compound & space group & functional & remark & atomic volume [Å^3/atom] & experiment \\
\hline
PtNiGe2 & P21/m & PET-OMat-S (machine-learned potential) & - & 15.3 & - \\
Ga$_3$Al$_2$P$_5$ & Cm, #8 & GFN1-xTB (tight binding) & - & 22.0 & - \\
Hg$_5$S$_3$Te$_2$ & R3m, #160 & Stillinger-Weber (force field) & - & 28.1 & - \\
dipotassium hexafluoronickelate & Fm$\bar{3}$m, #225 & PET-MAD-S 1.6 (machine-learned potential) & - & 14.5 & - \\
barium yttrium tantalate & Fm$\bar{3}$m, #225 & MACE-MPA-0+D3(BJ) (machine-learned potential) & - & 15.3 & - \\
hafnium germanate & Cmmm, #65 & MACE-MPA-0+D3(BJ) (machine-learned potential) & - & 11.0 & HfGeO4 (I41/a): volume = 10.34 Å³/atom (diffraction) \\
HfZrSi4 & Pmma & GGA-PBE & - & 16.6 & - \\
LaIn$_3$ & Pm$\bar{3}$m, #221 & GGA-PBEsol & - & 26.0 & - \\
HgPb2SnS4 & P2/m & SevenNet-0 (machine-learned potential) & - & 25.1 & - \\
HfGeSi$_4$N$_8$ & Pm, #6 & GGA-PBEsol & - & 11.8 & - \\
HfWO4 & Pc & SevenNet-0 (machine-learned potential) & - & 11.8 & - \\
tantalum digermanide & P6$_2$22, #180 & GGA-PBE & - & 16.4 & volume = 15.79 Å³/atom (diffraction) \\
palladium(II) selenite & P2$_1$/m, #11 & rev-vdW-DF2 & - & 15.1 & volume = 15.14 Å³/atom (193 K, diffraction) \\
fcc titanium & - & GGA-PBEsol & - & 16.7 & Ti (P63/mmc): volume = 17.66 Å³/atom (diffraction) \\
face-centered cubic aluminium & - & EAM (force field) & - & 16.4 & volume = 16.41 Å³/atom (diffraction) \\
AlBNP & P$\bar{6}$m2, #187 & PBE+D3(BJ) & - & 14.1 & - \\
Cs$_3$Mg$_3$Br$_5$Cl$_4$ & P$\bar{1}$, #2 & GGA-PBEsol & - & 29.3 & - \\
PdNiSi$_2$ & Pmn2$_1$, #31 & SevenNet-0 (machine-learned potential) & doubtful: it relaxed to a cell whose proportions differ from the given one's by over 8% & 13.5 & - \\
Sn$_7$Ge & P$\bar{4}$3m, #215 & GFN1-xTB (tight binding) & - & 32.7 & - \\
zinc blende SiGe & - & r2SCAN meta-GGA & - & 21.4 & - \\
GaAl$_2$N$_2$As & P2$_1$, #4 & MACE-MPA-0 (machine-learned potential) & - & 14.1 & - \\
PdRuIrNiSi8 & P2/m & GGA-PBEsol & - & 14.7 & - \\
NiAl$_5$ & C2/m, #12 & GGA-PBE & - & 15.0 & - \\
Si2CGe & R3m & PET-OMat-S (machine-learned potential) & - & 16.1 & - \\
diamond-cubic Ge & Fd-3m & PET-OMat-S (machine-learned potential) & - & 24.0 & volume = 22.63 Å³/atom (298 K, diffraction) \\
Hf$_4$Ti$_3$IrSi$_8$ & Pm, #6 & r2SCAN meta-GGA & - & 15.7 & - \\
Hf$_3$ZrN$_4$ & Cm, #8 & SevenNet-l3i5 (machine-learned potential) & - & 11.8 & - \\
Cd$_4$S$_2$SeTe & Pm, #6 & Stillinger-Weber (force field) & - & 27.6 & - \\
Sn$_3$SeTe$_2$ & P$\bar{3}$m1, #164 & PET-OMAD-S (machine-learned potential) & - & 29.3 & - \\
LaScY$_2$O$_6$ & Cm, #8 & GGA-PBEsol & - & 13.4 & - \\
TaNbAs$_2$SbP & Cm, #8 & GGA-PBEsol & - & 18.4 & - \\
carborundum & P2$_1$, #4 & SevenNet-l3i5 (machine-learned potential) & - & 10.9 & SiC (R3m): volume = 10.33 Å³/atom (diffraction) \\